Calculated properties

Formula  Symmetry  System  experiment  Theory  Remark  Formation energy [eV/atom]
Cd$_{3}$ZnS$_{2}$Te$_{2}$  No. 35  -  -  DFT-PBE  -  -0.53
ZnCd$_{2}$Mn$_{3}$Te$_{6}$  No. 149  -  -  DFT-r2SCAN  not the ground state; doubtful: it includes the strain energy of another functional's geometry  -0.39
CrB-type calcium monosilicide  No. 63  -  formation enthalpy = -99.21 kJ/mol (powder, 298 K, Knudsen effusion mass spectrometry and microbalance)  revPBE  doubtful: it includes the strain energy of another functional's geometry  -0.51
InAlS$_{3}$  No. 161  -  -  PET-OMat-S+D3(BJ) (machine-learned potential)  -  -0.89
vanadium(III) nitride  No. 216  -  VN (Fm-3m): formation enthalpy = -52 kcal/mol, or -1.13 eV/atom (298 K)  MACE-MPA-0 (machine-learned potential)  -  -0.92
BaSrBi  Imm2  -  -  DFT-PBEsol  doubtful: it includes the strain energy of another functional's geometry  -0.77
Mn3Fe3Ge2  Amm2  -  -  MACE-MPA-0 (machine-learned potential)  -  -0.10
CuMgZnGaS$_{4}$  No. 82  -  -  DFT-PBE  -  -0.85
Ta$_{3}$SiGe$_{5}$  No. 5  -  -  DFT-r2SCAN  doubtful: it includes the strain energy of another functional's geometry  -0.22
Bi5SbSe4Te5  P3m1  -  -  r2SCAN+D3(BJ)  -  -0.30
MgZnSSe  No. 24  -  -  DFT-PBEsol  -  -1.02
WMoGe2Si2  C2/m  -  -  DFT-r2SCAN  doubtful: it includes the strain energy of another functional's geometry  -0.17
α-quartz silicon(IV) oxide  -  -  formation enthalpy = -911.5 kJ/mol (low-temperature quartz, 298 K)  DFT-PBE  -  -2.79
Li$_{4}$CuFeCl$_{8}$  No. 12  -  -  DFT-PBEsol  -  -1.34
K$_{3}$SbO$_{4}$  No. 13  -  -  PW91  doubtful: it includes the strain energy of another functional's geometry  -1.56
Be2Al3GaO8  Pm  -  -  DFT-PBEsol  doubtful: it includes the strain energy of another functional's geometry  -2.76
Cl$_{8}$TaY  P2  -  -  DFT (LDA)  doubtful: it includes the strain energy of another functional's geometry  -1.85
Ta2O5  Cm  -  Ta2O5 (β): formation enthalpy = -3.029 eV/atom (powder, 298.15 K, combustion bomb calorimetry)  DFT-PBEsol  -  -2.85
Al7Ga  Fm-3m  -  -  DFT-r2SCAN  -  0.02
K$_{4}$CdP$_{2}$  No. 166  -  -  DFT-PBEsol  -  -0.34
HfTaS2Te2  P2/m  sheet, 1 layer  -  DFT-PBE  doubtful: it includes the strain energy of another functional's geometry  -0.92
BiInSb$_{2}$Te$_{6}$  No. 8  free-standing 2D crystal, 1 monolayer  -  DFT (LDA)  doubtful: it includes the strain energy of another functional's geometry  -0.11
TiCrV2O8  C2/m  -  -  DFT-r2SCAN  doubtful: it includes the strain energy of another functional's geometry  -2.68
Sr$_{2}$TiMnO$_{6}$  No. 123  -  -  DFT-PBEsol  not the ground state  -2.84